Calculated properties

crystal  symmetry  system  observed  method  remark  result
ordered Si₀.₅Ge₀.₅  I-4m2, no. 119  ε_[110] = +2%, uniaxial  Si0.5Ge0.5 (diamond-type random alloy, Fd-3m): highest zone-centre phonon 490 cm⁻¹ (film, 300 K, Raman scattering)  PBEsol  without LO-TO splitting  highest zone-center phonon 467 cm⁻¹
In₂BiSbTe₆  -  two-dimensional structure, uniaxial strain of -2% parallel to the shortest primitive vector  -  PBE  -  computed smallest direct gap 0.334 eV
Cd4CI4  I4/mmm  -  -  r²SCAN  doubtful  density of states within about 0.2 eV of the Fermi level 0.070 states/eV per atom
V₂Na₄O₇  C2/m, no. 12  -  -  r²SCAN  -  magnetic moment 0.00 μB per atom
FeMn₂Rb₂O₄  C2/c, no. 15  -  -  PBE+U  -  computed gap between filled and empty bands at the mesh's k-points, which can be wider than the band gap (0 if under 0.1 eV) 1.29 eV
In7P6As  Imm2  -  -  PBE  doubtful: the gap is so narrow that the bands may be inverted  electron effective mass 0.02 electron masses
GaIn₂NSb₂  P3m1, no. 156  -  -  PBE  -  elastic constant C33 94.95 GPa; elastic constant C44 19.91 GPa; Poisson's ratio (Hill average) 0.317; longitudinal speed of sound in a polycrystal 3.628 km/s; transverse speed of sound in a polycrystal 1.879 km/s; elastic Debye temperature 207.9 K
InP (indium monophosphide)  -  under biaxial strain of -1.2% in the (001) plane  unstrained InP (F-43m): volume 25.27 Å³/atom (diffraction)  Vashishta (force field)  -  volume 25.0 Å³ per atom
ordered Sc₀.₈In₀.₂N  C2/m, no. 12  -  -  WC  doubtful: it includes the strain energy of another functional's geometry  formation energy -1.84 eV per atom
V₂Hf₃Te₁₀  P-3m1, no. 164  -  -  PBE+D3(BJ)  -  spin polarisation near the Fermi level 44.82 %; largest spin moment on one atom 1.341 μB
ordered Ge₀.₂₅Si₀.₇₅  P2₁/m, no. 11  under 3 GPa pressure  Ge0.25Si0.75 (diamond-type random alloy, Fd-3m): highest zone-centre phonon 502 cm⁻¹ (film, 300 K, Raman scattering)  Tersoff (force field)  without LO-TO splitting  highest zone-center phonon 550 cm⁻¹
MgPb₄S₄Se  Cm, no. 8  -  -  PBEsol  -  hole mass (harmonic mean over directions) 0.189 m_e
ordered CdS₀.₆Se₀.₄  R3m, no. 160  under 8 GPa pressure  -  vdW-DF2  -  hole mass (harmonic mean over directions) 0.240 m_e
SnSi3O8  P-4m2  at 6 GPa  -  PBEsol  -  volume 18.7 Å³ per atom
Ga2AsSb  P-4m2  -  -  PBE  -  volume 26.8 Å³ per atom
CuCs₂AsBr₆  P4/mmm, no. 123  -  -  PBEsol  -  volume 29.5 Å³ per atom
HfNb2N3  I4/mmm  -  -  PBEsol  -  density of states within about 0.2 eV of the Fermi level 0.408 states/eV per atom
Al₄NiCo₂  Cm, no. 8  -  -  PBEsol  -  magnetic moment 0.09 μB per atom
delta-tungsten mononitride  P-6m2, no. 187  ε_[11-20] = +1.5%, uniaxial  -  r²SCAN  -  lowest optical phonon at the zone centre (negative if imaginary) 468.4 cm⁻¹
GaAlAs2  P3m1  -  -  PBE  -  electron effective mass 0.06 electron masses
InCu7O4  C2/m  -  -  PBE  -  electron effective mass 0.21 electron masses
AlTlSSe  R3m, no. 160  under biaxial strain of +2.25% in the (0001) plane  -  r²SCAN  -  computed band gap 0.26 eV
ZnMg₂O₃  P6₃mc, no. 186  -  -  LAK  doubtful: it includes the strain energy of another functional's geometry  energy relative to the P3m1 order with 17% unlike pairs -1.257 meV/atom
Ta₅ZrC₆  P-3m1, no. 164  uniaxial ε_[11-20] = +2%, ε⊥ = 0  -  r²SCAN  -  mean distance to the nearest neighbour 2.238 Å; shortest distance from C to its first shell of neighbours 2.222 Å; longest distance from C to its first shell of neighbours 2.343 Å
AgPt  P-6m2, no. 187  ε_[0001] = +2.25%, uniaxial  -  r²SCAN  -  density of states within about 0.2 eV of the Fermi level 0.376 states/eV per atom; mean Fermi velocity 9.282 10⁵ m/s; energy relative to the unstrained cell 4.817 meV/atom; uniaxial stress, positive in tension 4.421 GPa
PbMo₆Se₄S₄  P-1, no. 2  under biaxial strain of -0.5% in the (001) plane  -  PBE  -  volume 20.5 Å³ per atom
WV₂P₃  P-62c, no. 190  -  -  LAK  -  formation energy -0.66 eV per atom
Cu₅In₃O₄  C2, no. 5  under biaxial strain of -2% in the (001) plane  -  r²SCAN  -  energy relative to the unstrained cell 1.230 meV/atom; mean in-plane stress, positive in tension -0.342 GPa
pyrite-type platinum dibismuthide  Pa-3, no. 205  -  volume 25.08 Å³/atom (diffraction)  rev-vdW-DF2  -  volume 27.0 Å³ per atom
ZrHfGe₂O₈  I-4, no. 82  under biaxial strain of -0.8% in the (001) plane  -  PBE  -  lattice constant a 4.873 Å; lattice constant c 10.72 Å; density 7.082 g/cm³; mean distance to the nearest neighbour 1.855 Å; shortest distance from Hf to its first shell of neighbours 2.130 Å; longest distance from Hf to its first shell of neighbours 2.284 Å
SrSi6N8  Imm2  -1.5% uniaxial strain along [001]  -  r²SCAN  -  electron effective mass 1.66 electron masses
CoBr₂ (cobalt dibromide)  -  two-dimensional structure  -  HSE06  -  computed band gap 3.23 eV